Simulation summary

Formula, Space group, Case, Method, Remark, Result, lab value
AlN3Ti4 MAX phase, -, -, GGA-PBEsol, -, phonon-limited resistivity at 300 K along the best direction 40.69 μΩ cm; ratio of the highest to the lowest resistivity by direction 1.08; phonon-limited resistivity at 77 K by Ziman's formula 2.35 μΩ cm; rise of the phonon-limited resistivity with temperature at 300 K 0.470 % per K; Drude lifetime of the electrons at 300 K 43.8 fs; plasma energy in PBEsol 1.62 eV, -
TaAl5, P6322, (10-10) surface, r2SCAN+rVV10, -, surface energy 1.6 J/m2, -
BaMg2Se3, No. 71, -, G0W0 with spin-orbit coupling, -, theoretical band gap 3.2 eV, -
GdRuSn, No. 189, -, r²SCAN, -, magnetic moment 2.4 μB/atom, -
V3O7 (trivanadium heptoxide), No. 139, -, r²SCAN, -, volume 12 Å³/atom, -
ordered Mg0.25Zn0.75O, No. 215, "temperature: 300, mass of: Mg, mass: 176.0", "Boltzmann equation in the hybrid HSE06, with Mg's mass set to 176", -, "share of the lattice thermal conductivity that is tunnelling between modes at 300 K by the Boltzmann equation in HSE06, with one element's mass changed 1.22 %; share of the heat-carrying phonons' scattering that is by four-phonon collisions at 300 K by the Boltzmann equation in HSE06, with one element's mass changed 6.4 %; free path beyond which half of the heat is carried at 300 K by the Boltzmann equation in HSE06, with one element's mass changed 132.5 nm; lattice thermal conductivity along a at 300 K by the Boltzmann equation in HSE06, with one element's mass changed 32.31 W/(m K); lattice thermal conductivity along b at 300 K by the Boltzmann equation in HSE06, with one element's mass changed 32.31 W/(m K); lattice thermal conductivity along c at 300 K by the Boltzmann equation in HSE06, with one element's mass changed 32.31 W/(m K)", -
Mg3ZnSe4, I-42m, -, r²SCAN, -, theoretical least direct gap 2.92 eV, -
rock-salt yttrium monosulfide, No. 225, -, anisotropic Eliashberg theory in r2SCAN, -, "superconducting temperature by anisotropic Eliashberg theory in r2SCAN, with any correction for spin-orbit coupling 4.9 K", -
Ag5Li5Mg2(0 1 0) surface, No. 12, -, r²SCAN, -, surface energy 0.8 J/m2, -
Ca2OSe, Pmmn, (001) surface, r²SCAN, -, surface energy 0.5 J/m2, -
Er2O6Te, No. 136, -, HSE, -, density 7.78 g/cm³; energy above competing phases 59 meV/atom, -
Cu6NiZn12, No. 148, -, r2SCAN+rVV10, -, density 8.32 g/cm³; energy above competing phases 36 meV/atom; cohesive energy 2.73 eV/atom; states at Fermi level 0.28 per eV per atom, -
Bi2S3, R-3m, -, HSE, -, theoretical band gap 1.3 eV, "Bi2S3 (orthorhombic, Pnma): band gap 1.3 eV"
CuInSSe, No. 24, "gap: HSE06, wavelength: 1310, thickness: 500", "r2SCAN with independent particles and HSE06's gap, at 1310 nm", -, "refractive index at 1310 nm, if that lies below the direct gap 2.98; birefringence at 1310 nm, if that lies below the direct gap 0.058", -
Be2P3SbSn2, No. 5, -, r2SCANh, -, magnetic moment 0.0 μB/atom, -
Tm6MnGe2S14, P3, -, r²SCAN, 4f moments left out; the magnetic order is undecided, magnetic moment 0.2 μB/atom, -
MgIn2Te4, I-4, -, HSE, -, theoretical least direct gap 2.03 eV, -
Cu2O16Sb4Zn3, No. 1, -, r2SCAN's bands fitted to HSE06's (with spin-orbit coupling), -, "band gap of the bands used, in HSE06 with spin-orbit coupling 2.04 eV", -
half-Heusler YPdSb, F-43m, -, r²SCAN, -, formation energy -1.2 eV/atom, -
Cu2MgSiTe4, No. 121, temperature: 300, GGA-PBEsol, -, lattice thermal conductivity along c at 300 K by the Boltzmann equation in PBEsol 4.11 W/(m K), -
In6S7 (hexaindium heptasulfide), No. 11, -, Boltzmann equation in r2SCAN, -, "share of the lattice thermal conductivity that is tunnelling between modes at 300 K by the Boltzmann equation in r2SCAN 41.16 %; ratio of the lattice thermal conductivity in r2SCAN at 300 K in the best direction to that in the worst 2.32; lattice thermal conductivity in r2SCAN at 300 K in the worst direction 0.44 W/(m K); mean width of the phonons, as a share of their frequency, in r2SCAN at 300 K 6.0 %; mean lattice thermal conductivity at 300 K by the Boltzmann equation in r2SCAN 0.68 W/(m K)", -
La2Rh3Y2, No. 199, -, r²SCAN, -, logarithmic mean energy of the phonons that couple in r2SCAN 6.6 meV; London penetration depth without defects in r2SCAN 104 nm; coherence length without defects in r2SCAN 206 nm; spread of the superconducting gap over the Fermi surface in r2SCAN 20 %; product of λ and the phonons' mean square energy in r2SCAN 52 meV², -
HfNTi, No. 65, -, "r2SCAN, for the best-conducting or the mean polarisation", above a zero of ε1 at 1.61 eV that is too damped to count, energy of the lowest plasmon for the best-conducting or the mean polarisation 14.92 eV, -
La2SbS5, Pbam, temperature: 300, HSE, -, lattice thermal conductivity along c at 300 K by the Boltzmann equation in HSE06 2.48 W/(m K), -
Cu2Se5Sr2Zr, No. 12, -, DD-RSH-CAM with spin-orbit coupling, -, theoretical excess of the least direct gap over the band gap by DD-RSH-CAM 0.25 eV, -
ordered Mg0.2Zn0.8Se, No. 82, temperature: 300, r2SCAN+rVV10, -, lattice thermal conductivity along c at 300 K by the Boltzmann equation in r2SCAN 12.85 W/(m K), -
As2S3, P21/c, -, HSE06+D3, -, theoretical least direct gap 2.75 eV; density 3.75 g/cm³; energy above competing phases -30 meV/atom, "density 3.49 g/cm³ (orpiment, from X-ray cell); As2S3 (phase not stated): smallest direct gap 2.9 eV (single crystal, 10 K, strong direct-transition edge, optical absorption)"
CoTaTi2, No. 123, -, r2SCAN+rVV10, -, formation energy -0.2 eV/atom, -
Co2HfPa, No. 11, -, "r2SCAN, from the optical spectrum", -, plasma energy of the free electrons 3.58 eV, -
LiSn, No. 227, -, "r2SCAN+rVV10, from the Fermi surface", -, mean plasma frequency 4.90 eV, -
As3Be2PSn2(1 0 1) surface, No. 5, -, r²SCAN, -, surface energy 0.9 J/m2, -
MgTeO4, P2/c, (11-1) surface, r²SCAN, -, surface energy 1.0 J/m2, -